crystal	symmetry	functional	calculated least direct gap [eV]	density [g/cm³]	energy above competing phases [meV/atom]	measured
alpha-Sr2VO4	I4/mmm	r2SCANh	1.81	5.20	-18	Sr2VO4 (I4/mmm): band gap = 0.2 eV (film, optical conductivity)
ZnSb2O6	P42/mnm	HSE06	2.85	6.62	-117	band gap = 3.31 eV (single crystal, 295 K, UV-vis absorption edge), density = 6.64 g/cm³ (ordonezite)